Within isotropic Eliashberg theory in r²SCAN, In3Se4 [Fd-3m] is found to have a superconducting temperature by isotropic Eliashberg theory of 4.9 K.

Within isotropic Eliashberg theory in r²SCAN, HfZr5N3 [Cmmm] is found to have a superconducting temperature by isotropic Eliashberg theory of 0.6 K.

Sc4AsS3 [I4/mmm] was studied in isotropic Eliashberg theory in r²SCAN, where its superconducting temperature by isotropic Eliashberg theory equals 1.6 K.

Within isotropic Eliashberg theory in r²SCAN, Zr3Co3In [Cmcm] is found to have a superconducting temperature by isotropic Eliashberg theory of 0.4 K.

Pr4Ge2I3 [P-3m1] was studied in isotropic Eliashberg theory in r²SCAN, where its superconducting temperature by isotropic Eliashberg theory equals 0.0 K.

NiGa5 [I4/mcm] was studied in isotropic Eliashberg theory in r²SCAN, where its superconducting temperature by isotropic Eliashberg theory equals 0.0 K.

Within isotropic Eliashberg theory in r²SCAN, Sc4Ni2C5 [Pmm2] is found to have a superconducting temperature by isotropic Eliashberg theory of 0.0 K.

Within isotropic Eliashberg theory in r²SCAN, Hf4N3 [C2/m] is found to have a superconducting temperature by isotropic Eliashberg theory of 1.2 K.

Ti3Nb2Ge3 [P63/mcm] was studied in isotropic Eliashberg theory in r²SCAN, where its superconducting temperature by isotropic Eliashberg theory equals 0.5 K.

CuAs [P63/mmc] was studied in isotropic Eliashberg theory in r²SCAN, where its superconducting temperature by isotropic Eliashberg theory equals 5.0 K.

Within isotropic Eliashberg theory in r²SCAN, ordered Hf0.8Zr0.2N [I4/m] is found to have a superconducting temperature by isotropic Eliashberg theory of 10.9 K.

C40 NbGe2 was studied in isotropic Eliashberg theory in PBEsol, where its superconducting temperature by isotropic Eliashberg theory equals 3.6 K. When it is measured, the superconducting temperature is 2 K (roughly, by heat capacity, on a single crystal).